First-principles data

Pd2Mg5Ca2Na [P4/mbm, no. 127] by r²SCAN, for the best-conducting or the mean polarisation => energy of the lowest plasmon for the best-conducting or the mean polarisation 9.45 eV
TaOI2 [C2/m, no. 12] by r²SCAN+rVV10 => exfoliation energy 16.0 meV/Å²
In2Zn2N3F [P-4m2, no. 115] by HSE06 => theoretical least direct gap 1.30 eV
WV4O13 [Pm, no. 6] by r²SCAN => density 4.30 g/cm³, energy above competing phases 25 meV/atom, cohesive energy 5.95 eV/atom
cadmium(II) iodate [P21, no. 4] by PBEsol => static permittivity 9
IrCa2SiI [R3m, no. 160], wavelength: 633, thickness: 10 by r²SCAN => least plasma energy over polarisations 0.44 eV, width of the clear window above the lowest plasmon 0.00 eV, reflectance at 633 nm 53 %, plasmonic quality −ε1/ε2 at 633 nm 0.36, lightness L* 69, redness a* 20
ordered Cs0.5Rb0.5Cl [P4/mmm, no. 123] by HSE06 => theoretical least direct gap 6.60 eV
Al2Pt5Y [I4/mmm, no. 139] by PBEsol with the coupling to phonons => Sommerfeld coefficient γ 4.29 mJ/(mol K²)
boron monophosphide [R3m, no. 160] by PBE0 => theoretical band gap 2.7 eV; vs measured: BP (F-43m): band gap 2.1 eV (indirect)
LuCsF4 [Cmcm, no. 63], gap: HSE06, wavelength: 589, thickness: 500 by r²SCAN with independent particles and HSE06's gap, at long wavelengths => long-wave refractive index by independent particles 1.44, long-wave birefringence by independent particles 0.014
Hg2As3F [C2/c, no. 15] by r²SCAN+rVV10 => lowest optical vibration at Γ -14 cm⁻¹, highest vibration at Γ, with the longitudinal shift 263 cm⁻¹
ZrLiS2 [P-3m1, no. 164] by PBEsol => net moment 0.0 μB/atom
Ir2Lu2Te [R-3m, no. 166] by r²SCAN => spin polarisation of the current, negative for the minority spin 0.0 %, lowest plasma frequency of any direction 2.24 eV, highest plasma frequency of any direction 2.26 eV, resistivity times mean free path 42.7 10⁻¹⁶ Ω m², resistivity times mean free path, along the best axis 35.5 10⁻¹⁶ Ω m², resistivity times mean free path, along the worst axis 72.2 10⁻¹⁶ Ω m²
MoSeS [P-3m1] by r²SCAN+rVV10 => density 5.87 g/cm³, energy above competing phases 16 meV/atom, cohesive energy 4.78 eV/atom
KBa2AgO4 [P4/mmm] by G0W0 from r²SCAN => theoretical excess of the least direct gap over the band gap by G0W0, before the exciton 0.11 eV
PbHg4Mg3 [P4/mmm, no. 123] by PBEsol => energy of formation -0.2 eV/atom
CaC2-type yttrium dicarbide, compare: mixture by RPBE => band gap in RPBE 0.00 eV; vs measured: band gap 0 eV (a metal, no gap)
SnGaBa [P63/mmc, no. 194] by PBEsol => volume 31 Å³/atom
Lu4Nb3VO16 [C2] by r²SCAN => energy of formation -3.4 eV/atom
ThC2N4 [I4/mmm, no. 139] by HSE06 => theoretical least direct gap 3.75 eV
LuSCl [Pbcn, no. 60] by r²SCAN+D4 => net moment 0.0 μB/atom
Li3GaAl2O6 [Pna21] by HSE06 => theoretical band gap 6.3 eV
LiAg2Ge [Fm-3m] by r²SCAN, for the best-conducting or the mean polarisation => energy of the lowest plasmon for the best-conducting or the mean polarisation 2.05 eV
Ta2AuCu5Se8 [P-42m, no. 111] by r²SCAN+rVV10 => static permittivity 7